Computed values

With DFT-r2SCAN, we obtain for SrBa₃N₄Cl₂ (P1) an enthalpy of formation of -1.42 eV per atom.

Calculations on AsSbSeTe₂ (C2/m) with HSE12s yield a computed minimum direct band gap of 0.555 eV.

With DFT-PBEsol, we obtain for lanthanum tantalate (LaTaO₄) (I4₁/a) (remark: without LO-TO splitting) an ω_max(Γ) of 808 cm-1. Measurements on LaTaO4 (P21/c) find a highest zone-centre phonon of 832 cm⁻¹ (polycrystal, 97.5% dense, infrared reflectivity fit).

Calculations on CsGeH₃ (R3m) with PET-OMAD-S (machine-learned potential) yield a K_0 of 10 GPa.